Computed values

According to PET-MAD-S 1.6 (machine-learned potential), Tl₅HF₄ (No. 12) has a softest optical mode frequency at q = 0 (negative if unstable) of -64.01 cm-1. According to optB88-vdW, Ag₂SrS₂ (No. 139) has a softest optical mode frequency at q = 0 (negative if unstable) of 39.39 cm-1. At the EAM (force field) level, Co2PtCu2 (R-3m) shows a softest optical mode frequency at q = 0 (negative if unstable) of 55.40 cm-1. At the PBEsol level, HfZr₃O₈ (No. 25) shows a softest optical mode frequency at q = 0 (negative if unstable) of 86.23 cm-1, a mean electronic dielectric constant ε∞ of 5.480 and a directionally averaged long-wavelength refractive index of 2.341. In experiments on SiC (P63mc), the electronic permittivity is 6.56 (4-layer polytype, in the basal plane, long-wavelength limit of Cauchy fit to measured indices) and the refractive index is 2.64 (4H, at 600 nm). In experiments on SiC (4-layer polytype, P63mc), the size of the birefringence is 0.0543 (doped, at 584 nm, interference fringes in a prism). At the r2SCAN level, 4H-SiC (started as P63mc) shows a softest optical mode frequency at q = 0 (negative if unstable) of 199.8 cm-1, a mean electronic dielectric constant ε∞ of 6.621, a directionally averaged long-wavelength refractive index of 2.573 and a Δn (ne − no) of 0.050. At the PET-OMat-S (machine-learned potential) level, Ni₂Pt₂CoCu₃ (No. 47) shows a softest optical mode frequency at q = 0 (negative if unstable) of 86.31 cm-1. At the PET-OMat-S (machine-learned potential) level, Sn₂Ni₂PdRh (No. 99) shows a softest optical mode frequency at q = 0 (negative if unstable) of 58.84 cm-1. According to PET-OMat-S (machine-learned potential), PtPd₂Co₂ (No. 107) has a softest optical mode frequency at q = 0 (negative if unstable) of 80.19 cm-1. At the HSE03 level, PdSr₃La (No. 107) shows a softest optical mode frequency at q = 0 (negative if unstable) of 58.27 cm-1. At the EAM (force field) level, Al₆Cu₂CoPt (No. 156) shows a softest optical mode frequency at q = 0 (negative if unstable) of 42.05 cm-1. At the PBEsol level, YZr8 (P6/mmm) shows a softest optical mode frequency at q = 0 (negative if unstable) of 81.82 cm-1. According to PBEsol, AuFr₄Br₃ (No. 65) has a softest optical mode frequency at q = 0 (negative if unstable) of 17.67 cm-1, a photon energy at which the absorption coefficient reaches 10 μm⁻¹ of 3.413 eV, a reflectance at 589 nm of 10.93 %, a refractive index at a wavelength of 589 nm of 1.988, an Im(ñ) at 589 nm of 0.000 and a refractive index at a wavelength of 193 nm of 1.831. According to optB88-vdW, NiW (No. 51) has a softest optical mode frequency at q = 0 (negative if unstable) of 53.13 cm-1. At the MACE-MPA-0 (machine-learned potential) level, AlAu₅ (No. 59) shows a softest optical mode frequency at q = 0 (negative if unstable) of 34.26 cm-1. At the MACE-MPA-0 (machine-learned potential) level, ZrTiN2H2 (P4mm) shows a softest optical mode frequency at q = 0 (negative if unstable) of 160.7 cm-1. According to PBEsol, Ge₅S₃Se₂ (No. 71) has a softest optical mode frequency at q = 0 (negative if unstable) of -95.78 cm-1. According to SevenNet-0+D3(BJ) (machine-learned potential), Ga₂Ba₃O₆ (No. 167) has a softest optical mode frequency at q = 0 (negative if unstable) of 55.03 cm-1. At the PET-OMAD-S (machine-learned potential) level, Y₄SiPTe₂ (No. 74) shows a softest optical mode frequency at q = 0 (negative if unstable) of 65.19 cm-1. According to PET-OMat-S (machine-learned potential), PtPd₇Zr (No. 44) has a softest optical mode frequency at q = 0 (negative if unstable) of 106.3 cm-1. At the PBEsol level, Cu₄Au (No. 139) shows a softest optical mode frequency at q = 0 (negative if unstable) of 76.89 cm-1. According to rVV10, C16H8Br2N2O2 (P21/c) has a softest optical mode frequency at q = 0 (negative if unstable) of 41.29 cm-1. At the MACE-MPA-0 (machine-learned potential) level, TiZr₄C₂Se (No. 187) shows a softest optical mode frequency at q = 0 (negative if unstable) of 57.23 cm-1. At the PBEsol level, Ag2UO4 (Cmmm) shows a softest optical mode frequency at q = 0 (negative if unstable) of -28.90 cm-1. At the rVV10 level, C16H6F4N2O2 (P21/c) shows a softest optical mode frequency at q = 0 (negative if unstable) of 42.98 cm-1. According to PET-OMat-S (machine-learned potential), In₂TlCsCl₄ (No. 10) has a softest optical mode frequency at q = 0 (negative if unstable) of -56.56 cm-1. According to MACE-MPA-0 (machine-learned potential), PdCaCl₄ (No. 140) has a softest optical mode frequency at q = 0 (negative if unstable) of 61.53 cm-1. At the MACE-MPA-0 (machine-learned potential) level, Cs2MnF2Cl4 (I4/mmm) shows a softest optical mode frequency at q = 0 (negative if unstable) of -38.33 cm-1. At the PBEsol level, Pt₈Fe₃ (No. 12) shows a softest optical mode frequency at q = 0 (negative if unstable) of 62.08 cm-1. At the MACE-MPA-0 (machine-learned potential) level, Mo₄W₃ (No. 42) shows a softest optical mode frequency at q = 0 (negative if unstable) of 56.41 cm-1. At the PET-OMAD-S (machine-learned potential) level, AlB5N3P3 (Cm) shows a softest optical mode frequency at q = 0 (negative if unstable) of 185.7 cm-1. At the PET-OMat-S (machine-learned potential) level, Cd₂Sn₄S₃Te₃ (No. 156) shows a softest optical mode frequency at q = 0 (negative if unstable) of -53.60 cm-1. At the EAM (force field) level, Au4Ni (I4/mmm) shows a softest optical mode frequency at q = 0 (negative if unstable) of 52.93 cm-1.